Computed values

CsCl-type iron monoaluminide / rMS-RPBEl / N(E) within ~0.4 eV of E<sub>F</sub> 1.077 states/eV per atom / spin polarization P close to the Fermi level -68.65 % / maximum site-projected spin moment 0.659 Bohr magnetons; vs expt.: ordered moment 0 μB (for Fe)
purple gold (AuAl<sub>2</sub>), Cd-for-Al substitution, 1 in every 16 substituted / rSCAN / N(E) within ~0.4 eV of E<sub>F</sub> 0.291 states/eV per atom
monoclinic Ti<sub>7</sub>WC<sub>6</sub>N<sub>2</sub> (Pm, monoclinic), Pb-for-Ti substitution (site 1 of 7), 1 in every 14 substituted / PBEsol / N(E) within ~0.4 eV of E<sub>F</sub> 0.307 states/eV per atom
cubic Ca<sub>3</sub>AlO (Pm-3m, cubic) / LDA+U / N(E) within ~0.4 eV of E<sub>F</sub> 0.583 states/eV per atom
hexagonal HfNb<sub>4</sub>C<sub>3</sub> (P6<sub>3</sub>/mmc, hexagonal), Zr-for-Hf substitution, Zr doping level: 25% / mBEEF / N(E) within ~0.4 eV of E<sub>F</sub> 0.542 states/eV per atom
trigonal La<sub>3</sub>SeS<sub>2</sub> (P-3m1, trigonal), neutral S vacancy, 24 atoms per supercell / PBEsol / N(E) within ~0.4 eV of E<sub>F</sub> 0.608 states/eV per atom
tetragonal Ag<sub>3</sub>Al<sub>5</sub> (P4mm, tetragonal), Ge-for-Al substitution (site 5 of 5), 1 in every 20 substituted / HSE06 / N(E) within ~0.4 eV of E<sub>F</sub> 0.292 states/eV per atom
Ti<sub>3</sub>C<sub>2</sub>Si MAX phase / r2SCAN / N(E) within ~0.4 eV of E<sub>F</sub> 0.296 states/eV per atom